According to GW (G0W0@HSE06), Hf3ZrO8 (#38) ((001) biaxial strain, ε = +3%) has a calculated minimum direct band gap of 6.012 eV.
According to HSE06 hybrid DFT, SrY2Cl8 (P4/mmm) has a calculated minimum direct band gap of 4.623 eV and a harmonic average of the effective mass of holes over crystal directions of 1.083 m_e.
At the HSE06+D3 level, C4H4N8 (#14) (at 0.5 GPa) shows a calculated minimum direct band gap of 3.626 eV.
According to DD-RSH-CAM, KYIn2Cl6 (#146) (under +4.5% shear between [1-100] and [0001]) has a calculated minimum direct band gap of 5.901 eV.
According to rVV10, GaOBr (Pmmn) has a calculated minimum direct band gap of 2.099 eV.
At the evGW0@r²SCAN level, Sn3ZrS4Se4 (P2/m) shows a calculated minimum direct band gap of 1.571 eV.
At the DFT-LDA level, Ba2ScTaO6 (#123) shows a calculated minimum direct band gap of 1.074 eV. In the lab, Ba2ScTaO6 (Fm-3m) shows a band gap of 4.66 eV (powder, diffuse reflectance).
According to r2SCAN meta-GGA, CuAuAl2Se4 (#82) (at 2 GPa) has a calculated minimum direct band gap of 1.190 eV.
At the HSE06 hybrid DFT level, fluorite CaF2 ((110) biaxial strain, ε = +1.5%) shows a calculated minimum direct band gap of 9.451 eV, a harmonic average of the effective mass of holes over crystal directions of 1.935 m_e, a total energy per atom referenced to zero strain of 2.676 meV per atom and an average in-plane stress (σxx + σyy)/2 (tensile > 0) of 2.052 GPa. As measured, unstrained CaF2 (Fm-3m) has a smallest direct gap of 12.1 eV (far-UV reflectance).
At the HSE06 hybrid DFT level, KBiZr2O6 (#146) shows a calculated minimum direct band gap of 4.982 eV and a median of the energy distribution of optical transitions of 8.591 eV.
According to HSE06 hybrid DFT, Pb3ZnSTe3 (R3m) has a calculated minimum direct band gap of 1.659 eV, a harmonic average of the effective mass of holes over crystal directions of 0.444 m_e, a G_VRH of 3.81 GPa, a Young's modulus E in the Hill approximation of 10.92 GPa, a stiffness matrix element C11 of 36.42 GPa and a stiffness matrix element C12 of 17.97 GPa.
According to r2SCAN meta-GGA, H8P2ClF (#216) has a calculated minimum direct band gap of 5.319 eV.
According to HSEsol, Mg2YSbO6 (R3) (+3.6% shear strain between [0001] and [1-100]) has a calculated minimum direct band gap of 5.435 eV.
According to HSE06@PBE, InGa7Se7S (#156) (at 6 GPa) has a calculated minimum direct band gap of 1.815 eV.
According to GW (G0W0@r²SCAN), InGaB2N4 (P3m1) has a calculated minimum direct band gap of 1.915 eV and a median of the energy distribution of optical transitions of 9.378 eV.
At the vdW-DF3-opt2 level, MgZn5Se2Te4 (#156) shows a calculated minimum direct band gap of 0.592 eV.
According to HISS, GeSe2 (#122) ((110) plane strained biaxially by -1.5%, remaining dimensions unchanged) has a calculated minimum direct band gap of 3.223 eV. Experimentally, unstrained GeSe2 (P21/c) has a band gap of 2.5 eV (crystalline).
At the sX-LDA level, C10H8Br2Cl2N2Pd (#2) shows a calculated minimum direct band gap of 3.865 eV and a harmonic average of the effective mass of holes over crystal directions of 1.557 m_e.
At the HSE06 hybrid DFT level, Mg3Cd3S4Se2 (P3m1) (+3% biaxial strain in the (0001) plane) shows a calculated minimum direct band gap of 2.413 eV, a harmonic average of the effective mass of holes over crystal directions of 0.558 m_e, a total energy per atom referenced to zero strain of 12.14 meV per atom and an average in-plane stress (σxx + σyy)/2 (tensile > 0) of 2.587 GPa.
According to CAM-B3LYP, Mg2Cd2S3Se (#25) has a calculated minimum direct band gap of 5.622 eV and a median of the energy distribution of optical transitions of 10.17 eV.
At the WC level, ZnH12TeO9 (#146) (at 3 GPa) shows a calculated minimum direct band gap of 4.590 eV.
At the optB86b-vdW level, C6H8N2O2 (#14) (at 8 GPa) shows a calculated minimum direct band gap of 2.059 eV.
According to DFT-LDA, Pb2Hg2SSe3 (Cm) has a calculated minimum direct band gap of 0.799 eV.
According to evGW0@r²SCAN, C6H16O14 (#2) (at 1 GPa) has a calculated minimum direct band gap of 8.629 eV.
At the HSE06 hybrid DFT level, SrAg2SnS3Se (#1) (under uniaxial strain of +1.5% in the [010] direction) shows a calculated minimum direct band gap of 1.873 eV, a total energy per atom referenced to zero strain of 0.347 meV per atom and a uniaxial stress (tension positive) of 0.304 GPa.
At the HSE06 hybrid DFT level, Na2ZnSiSe4 (#82) (at 2 GPa) shows a calculated minimum direct band gap of 3.351 eV and a harmonic average of the effective mass of holes over crystal directions of 0.533 m_e.
At the DFT (PBEsol) level, Bi2TaPO8 (P2/c) shows a calculated minimum direct band gap of 3.869 eV.
According to DSH, Al7P6Sb (#8) (under uniaxial strain of -0.75% in the [010] direction) has a calculated minimum direct band gap of 1.279 eV.
According to HSE06 hybrid DFT, CsRb2CdF5 (#71) has a calculated minimum direct band gap of 6.506 eV and a median of the energy distribution of optical transitions of 16.19 eV.
According to DFT (PBEsol), Sr2SnPbO6 (#12) has a calculated minimum direct band gap of 1.055 eV.
According to HSE06 hybrid DFT, double perovskite Ba2CdWO6 has a calculated minimum direct band gap of 4.800 eV, a G_VRH of 58.91 GPa, a Young's modulus E in the Hill approximation of 153.7 GPa, a stiffness matrix element C11 of 211.9 GPa, a stiffness matrix element C12 of 90.76 GPa and a stiffness matrix element C44 of 57.81 GPa.
At the HSE06 hybrid DFT level, MgZn5S4Se2 (#156) (at 4 GPa) shows a calculated minimum direct band gap of 2.942 eV and a harmonic average of the effective mass of holes over crystal directions of 0.452 m_e.